Simulation summary

Formula  Symmetry  Case  measured  Functional  Calculated minimum direct energy gap [eV]
fluorite-type SiO2  -  -  SiO2 (P42/mnm): optical gap = 8.75 eV (single crystal, 290 K, optical absorption threshold)  GW (G0W0 from PBE)  3.598
Sn2Ge3SiN8  Pm  +2% biaxial strain in the (001) plane  -  PBE0@PBE  3.050
ordered AgCl0.6I0.4  Immm, No. 71  +3% biaxial strain parallel to (001), zero out-of-plane strain  -  GGA-PBE  0.982
Al6P2As3Sb  Cm, No. 8  +1.6% [001] uniaxial strain  -  HSE06 hybrid DFT  2.091